First-principles data

| Formula | Space group | Case | Method | Remark | Result | experiment |
|---|---|---|---|---|---|---|
| FeHfH | #51 | - | GGA-PBEsol | - | lowest zone-centre optic mode frequency (negative when imaginary) 102.4 cm^-1 | - |
| paraelectric TaLiO3 | - | - | HSE | - | V/N 10.6 Å³/atom | TaLiO3 (R3c): volume 10.56 Å³/atom (diffraction) |
| La2Ba2O5 | #123 | - | HSE | - | E_f -2.98 eV/atom | - |
| BiInCu2 | #99 | in the unit cell of Ni2InBi | r²SCAN | - | calculated energy band gap 0.00 eV | - |
| HfSrS3 | #148 | - | vdW-DF2 | - | electron effective mass 0.93 mₑ | - |
| Ir5W | #38 | - | BLYP | - | D(E) averaged from about 0.2 eV below to about 0.2 eV above E_F 0.799 states/eV per atom | - |
| CaGeP2O8 | #15 | - | HSE | - | calculated energy band gap 6.30 eV | - |
| Li3PO4 | #62 | under biaxial strain of +1% in the (010) plane | r²SCAN | - | maximum distance from O to its first-shell neighbors 1.548 Å; perpendicular strain ε_⊥ along the (010) normal -0.838 % | - |
| Zn2Ru4HfGe | #123 | - | HSE | - | c33 338.1 GPa; c44 120.9 GPa; Poisson's ratio ν_H in the Hill approximation 0.291; polycrystalline P-wave velocity 5.568 km s⁻¹; polycrystalline shear wave velocity 3.024 km s⁻¹; Debye temperature derived from elastic moduli 414.8 K | - |
| rhombohedral P | - | under biaxial strain of -3% in the (0001) plane | r2SCAN+D3(BJ) | - | V/N 14.9 Å³/atom | unstrained P (Cmce): volume 19.03 Å³/atom (293 K, diffraction) |
| PtFe | #221 | - | SevenNet-l3i5 (machine-learned potential) | not the ground state | V/N 14.4 Å³/atom | PtFe (P4/mmm): volume 13.70 Å³/atom (diffraction) |
| Sn2VSe6 | #12 | uniaxial strain ∥ [010]: +2% | PBEsol+DMFT | - | maximum long-time d-shell magnetic moment in the paramagnetic phase 1.329 μB; maximum instantaneous local moment of a d shell 2.090 μB; quasi-particle mass in units of the bare band mass 2.137 | - |